Simulation summary

At the r2SCAN+D3(BJ) level, SiAsS (P-1) (+1.2% uniaxial strain along [100]) shows a lowest optical phonon at the zone centre (negative if imaginary) of 113.5 cm⁻¹. According to r²SCAN, L12 MnPd3 (Pm-3m, no. 221) (remark: without LO-TO splitting) has a top optical phonon of 217 cm⁻¹. At the HSE level, CoRhTaZn (I-4m2, no. 119) (at a pressure of 5 GPa) (remark: without LO-TO splitting) shows a top optical phonon of 244 cm⁻¹. At the PET-OMat-S (machine-learned potential) level, N2OScTa (Pmc21, no. 26) shows a volume of 12.3 Å³ per atom. At the PBEsol+U level, zinc-blende SeZn (under uniaxial strain of -1.5% in the [111] direction) shows an energy relative to the unstrained cell of 1.829 meV/atom and a uniaxial stress, positive in tension of -1.440 GPa. At the r²SCAN level, Ta8SiGe3 (P422) shows a volume of 16.6 Å³ per atom. According to PBEsol0, CuHgNaSSe3Sn (P1, no. 1) has a computed band gap of 1.51 eV. At the DFT-LDA level, ordered Hg0.75Zn0.25Te (I-42m, no. 121) shows an energy of formation of -0.21 eV per atom. According to GGA-PBEsol, C2PZr3 (P63/mmc, no. 194) has a volume of 14.5 Å³ per atom. According to vdW-DF-cx, AgAl5 (Pmmm, no. 47) (remark: doubtful) has a density of states within about 0.2 eV of the Fermi level of 0.329 states/eV per atom. According to r²SCAN, Heusler AlCu2Hf (Fm-3m, no. 225) has a lowest optical phonon at the zone centre (negative if imaginary) of 141.5 cm⁻¹, an electron-phonon coupling constant λ of 0.329 and an electrons' mean free path at 300 K of 9.280 nm. At the HSE level, CaMg2Sb2 (P-3m1, no. 164) (under uniaxial strain of +1% in the [11-20] direction) shows a computed smallest direct gap of 1.976 eV. According to rVV10, black P (Cmce) has a volume of 20.4 Å³ per atom. In experiments on it, the volume is 19.03 Å³/atom (293 K, diffraction). According to r²SCAN, H2RbSi (C2, no. 5) has a lattice constant a of 11.73 Å, a lattice constant b of 5.474 Å, a lattice constant c of 7.988 Å, a density of 1.981 g/cm³, a mean distance to the nearest neighbour of 1.873 Å and a β of the conventional cell of 130.9 °. According to GGA-PBEsol, ordered CdSe0.8Te0.2 (I4/mmm, no. 139) has an elastic constant C33 of 112.5 GPa, an elastic constant C44 of 24.93 GPa, a Poisson's ratio (Hill average) of 0.308, a longitudinal speed of sound in a polycrystal of 3.846 km/s, a transverse speed of sound in a polycrystal of 2.026 km/s and an elastic Debye temperature of 236.2 K. At the r²SCAN level, CsSbZn (P-6m2, no. 187) shows an energy of formation of -0.51 eV per atom. At the r2SCAN+rVV10 level, CuNi2Ru (P-6m2, no. 187) shows a volume of 11.5 Å³ per atom. At the PET-OMat-S+D3(BJ) (machine-learned potential) level, ordered InSbS1.5Se1.5 (R3m, no. 160) (-1% isotropic strain within the (0001) plane) (remark: without LO-TO splitting) shows a top optical phonon of 276 cm⁻¹. At the rVV10 level, H2ILa (P-3m1, no. 164) shows an energy of formation of -1.12 eV per atom. According to r²SCAN, BaO7Si2Zr (C2, no. 5) (remark: without LO-TO splitting) has a top optical phonon of 976 cm⁻¹. At the GGA-PBEsol level, ordered In1.5Ga0.5BAs3 (P3m1, no. 156) shows a lowest optical phonon at the zone centre (negative if imaginary) of 28.82 cm⁻¹. At the HSEsol+SOC level, CuGaIrPd (F-43m, no. 216) shows a density of states within about 0.2 eV of the Fermi level of 0.250 states/eV per atom and a mean Fermi velocity of 7.338 10⁵ m/s. At the PET-OMat-S (machine-learned potential) level, LiNa2NbS4 (P-42m, no. 111) shows an elastic constant C44 of 1.98 GPa, a Poisson's ratio (Hill average) of 0.308, a longitudinal speed of sound in a polycrystal of 3.158 km/s, a transverse speed of sound in a polycrystal of 1.662 km/s and an elastic Debye temperature of 166.9 K. According to HSEsol, Cu4In2MgTi (P4/mmm, no. 123) (remark: without LO-TO splitting) has a top optical phonon of 256 cm⁻¹.